LAK predicts that YSc<sub>3</sub>O<sub>6</sub> (No. 156) has a calculated band gap of 4.07 eV.

HISS gives In<sub>7</sub>PAs<sub>6</sub> (No. 160) a calculated band gap of 0.79 eV.

HSE gives SnLi<sub>3</sub> (No. 225) (at p = 3 GPa) a calculated band gap of 0.00 eV.

LDA (VWN) gives spinel MgV2O4 (Fd-3m) (remark: not the ground state) a calculated band gap of 0.00 eV.

HSE gives BeBaSbH (No. 156) a calculated band gap of 1.89 eV.

HSE predicts that thallium lead iodide (TlPbI<sub>3</sub>) (No. 140) has a calculated band gap of 2.13 eV. In experiments on TlPbI3 (Cmcm), the band gap is 2.23 eV (powder, 295 K, diffuse reflectance).

evGW0@PBEsol gives GeBi<sub>4</sub>Te<sub>7</sub> (No. 164) (under uniaxial strain of -2.4% in the [11-20] direction, other dimensions fixed) a calculated band gap of 0.71 eV. In the lab, unstrained GeBi4Te7 (P-3m1) shows a band gap of 0.21 eV (electrical resistivity).

PBEsol+D3(BJ) gives CdAlGaSe3Te (P1) (+3% biaxial strain in the (100) plane) a calculated band gap of 1.41 eV.

r²SCAN predicts that SnKFI<sub>2</sub> (No. 11) (+3% (001) biaxial strain, out-of-plane dimension fixed) has a calculated band gap of 2.88 eV.

GGA-PBEsol predicts that BaBO3 (P1) has a calculated band gap of 3.70 eV.

HISS+SOC gives Li<sub>3</sub>Na<sub>3</sub>TePo<sub>2</sub> (No. 44) (uniaxial strain ∥ [001]: +0.75%) a calculated band gap of 2.11 eV.

HSEsol predicts that Al5Sb3As2 (Cm) has a calculated band gap of 1.61 eV.

vdW-DF2 gives NaLiSrSiO4 (I-4) (-3% biaxial strain in the (001) plane, other dimensions held) a calculated band gap of 4.81 eV.

r²SCAN gives Hg<sub>3</sub>PbSeTe<sub>3</sub> (No. 160) a calculated band gap of 0.00 eV.

PBEsol+SOC gives Ni<sub>2</sub>LaSi<sub>2</sub> (No. 139) a calculated band gap of 0.00 eV.

DD-PBE0 gives MnZrCa<sub>2</sub>O<sub>6</sub> (No. 225) (remark: not the ground state) a calculated band gap of 3.35 eV.

DD-PBE0 predicts that TiHfSi<sub>2</sub>O<sub>8</sub> (No. 21) (uniaxial strain ∥ [010]: -2.25%) has a calculated band gap of 4.78 eV.

HSE predicts that Cu<sub>2</sub>Mg<sub>3</sub>Se<sub>5</sub> (No. 166) has a calculated band gap of 0.00 eV.

HSE06+D3(BJ) predicts that diindium pentatelluride (In<sub>2</sub>Te<sub>5</sub>) (No. 12) (uniaxial strain ∥ [010]: +1.5%) has a calculated band gap of 0.89 eV.

r2SCAN0 predicts that MgHgSe<sub>2</sub> (No. 26) (ε<sub>biax</sub> = +2.4% in the (001) plane) has a calculated band gap of 2.37 eV.

r2SCAN+D3(BJ) predicts that HfSn2S6 (P-31m) has a calculated band gap of 0.97 eV.

HSE predicts that Zn<sub>2</sub>MgSe<sub>3</sub> (No. 119) has a calculated band gap of 2.76 eV.

HSE gives AlZnLa (No. 44) a calculated band gap of 0.00 eV.

HSE06+D3(BJ) predicts that vanadium pentasulfide (V<sub>2</sub>S<sub>5</sub>) (No. 11) (ε<sub>biax</sub> = -0.5% in the (001) plane) has a calculated band gap of 0.41 eV.